crystal & symmetry & case & functional & remark & result & measured \\
\hline
Ga4AlP2As3 & R3m & +1.5% equibiaxial strain in (0001) & PBEsol & - & ΔE vs. the undeformed cell 5.109 meV/atom; average of the two in-plane principal stresses (tension taken as positive) 2.458 GPa & - \\
Ag2CdGeS3Se & Cm & - & SevenNet-0 (machine-learned potential) & - & bulk elastic modulus 48 GPa & - \\
MgLu2SiO6 & R-3 & - & r2SCAN & - & mean atomic volume 10.1 Å3/atom & - \\
Pd4Zn2AgSn & P4/mmm & - & r2SCAN & - & mean atomic volume 15.5 Å3/atom & - \\
Cd2ZnSTe2 & Imm2 & - & r2SCAN & - & mean atomic volume 29.4 Å3/atom & - \\
Hf3NbAl2 & C2/m & - & HSE06 & - & mean atomic volume 19.3 Å3/atom & - \\
ordered Ni5Si0.5Ge0.5 & P-1 & - & WC & doubtful: it includes the strain energy of another functional's geometry & mixing energy relative to Ni5Si and Ni5Ge in the C2/m structure 0.906 meV/atom & - \\
MAX-phase Mo2GaC & - & uniaxially strained by +2% along [1-100], zero transverse strain & HSE06 & - & minimum optical phonon frequency ω_min at the Γ point (imaginary modes negative) 78.88 cm-1 & - \\
PdCu & R-3m & fixed PdAg cell & LDA & - & calculated Eg 0.00 eV & unstrained PdCu (Pm-3m): band gap = 0 eV (metallic, no gap) \\
MgHf2C & P6_3/mmc & - & PBEsol & - & bulk elastic modulus 103 GPa & - \\
CsRbBi2S4 & C2 & - & PET-OMAD-S (machine-learned potential) & - & formation energy per atom -0.75 eV per atom & - \\
YIn2GaN4 & Pm & - & PBEsol & without LO-TO splitting & highest phonon wavenumber at q = 0 (without LO–TO splitting) 632 cm-1 & - \\
hcp Sr & P63/mmc & - & r2SCAN & - & longitudinal acoustic velocity (polycrystalline average) 2.863 km s⁻¹; polycrystalline transverse sound velocity 1.607 km s⁻¹; Debye temperature derived from elastic moduli 138.3 K & Sr (Fm-3m): longitudinal speed of sound = 2.7 km/s, transverse speed of sound = 1520 m/s; Sr (phase not stated): Debye temperature = 147 K (low temperature limit) \\
2H delafossite copper aluminum oxide & - & +2% equibiaxial strain in (11-20) & PBEsol & - & mean atomic volume 10.3 Å3/atom & unstrained CuAlO2 (P63/mmc): volume = 9.99 Å³/atom (diffraction) \\
KNaCdS2 & I-4m2 & - & LDA & - & directionally averaged hole effective mass (harmonic mean) 0.485 m_e; G_VRH 8.94 GPa; Young's modulus (Voigt–Reuss–Hill average) 24.56 GPa; elastic stiffness c11 68.07 GPa; elastic stiffness c12 16.44 GPa & - \\
V4MnOs5 & Amm2 & - & r2SCAN & - & density 14.97 g/cm³; average nearest-neighbor distance 2.512 Å; a-axis length 4.211 Å; unit cell dimension b 4.211 Å; lattice parameter c 15.14 Å; mean interatomic distance between manganese and its 8 nearest neighbouring atoms 2.612 Å & - \\
ordered In0.8Ga0.2N & C2/m & - & HSE06 & - & average In-site bond length (6 nearest neighbors) 2.303 Å & - \\
copper germanium sulfide & Imm2 & - & r2SCAN & - & a-axis length 3.749 Å; unit cell dimension b 11.10 Å; lattice parameter c 5.277 Å; density 4.475 g/cm³; average nearest-neighbor distance 2.247 Å; shortest Cu–X distance (X in the first shell) 2.273 Å & Cu2GeS3 (α, tetragonal): density = 4.46 g/cm³ (experimental) \\
Sc2Zr3Zn2 & R3m & - & HISS & - & mean atomic volume 20.9 Å3/atom & - \\
TaNb2MoP4 & P3m1 & - & r2SCAN & - & mean atomic volume 15.5 Å3/atom & - \\
BaCaIn2AsP & C2/m & - & r2SCAN+SOC & doubtful: it includes the strain energy of another functional's geometry & formation energy per atom -0.83 eV per atom & - \\
ZrTaMoSi6 & P2 & - & PBEsol & - & mean atomic volume 14.5 Å3/atom & - \\
half-Heusler HfNiPb & - & - & PBEsol & - & bulk elastic modulus 130 GPa & - \\
hafnium oxide & Pca2_1 & under 2.5 GPa pressure & PBEsol & - & calculated Eg 4.36 eV & HfO2 (amorphous) at ambient pressure: band gap = 5.7 eV (electron energy loss spectroscopy) \\